First-principles data

formula, symmetry, theory, P-wave velocity [km s⁻¹], speed of sound (shear) [km s⁻¹], Debye temperature [K], expt.
IrSb3, Im-3, GGA-PBE, 4.45, 2.58, 288, "longitudinal speed of sound 4675 m/s (skutterudite, 298 K, ultrasonic), transverse speed of sound 2717 m/s (skutterudite, 298 K, ultrasonic), Debye temperature 303 K (skutterudite)"
PbTaSe2, P-6m2, revPBE+D3, 3.20, 1.47, 127, "Debye temperature 144 K (single crystal, calorimetric, low-temperature heat capacity)"
α-Al2O3, -, revTPSS, 10.7, 6.27, 1008, "longitudinal speed of sound 10.52 km/s (corundum, ceramic), transverse speed of sound 6.373 km/s (polycrystal, Lucalox), Debye temperature 1040 K (corundum, approximate value)"
Ta, Im-3m, LAK, 4.21, 2.03, 253, "longitudinal speed of sound 4.14 km/s, transverse speed of sound 2.03 km/s, Debye temperature 240 K (bcc)"
CeB6, Pm-3m, optB86b-vdW, 8.29, 4.99, 739, "Debye temperature 520 K (diffraction, x-ray)"
PtHg2, P4/mmm, AM05, 3.12, 1.44, 169, "Debye temperature 167 K (tetragonal, 199Hg Mössbauer recoil-free fraction)"
rocksalt LiCl, -, rev-vdW-DF2, 5.57, 3.33, 430, "longitudinal speed of sound 5.256 km/s (rock salt, 295 K, Hill average of single-crystal constants, ultrasonic pulse), transverse speed of sound 3.052 km/s (rock salt, 295 K, Hill average of single-crystal constants, ultrasonic pulse), Debye temperature 422 K"
PdIn, Pm-3m, r2SCAN+rVV10, 4.24, 1.88, 239, -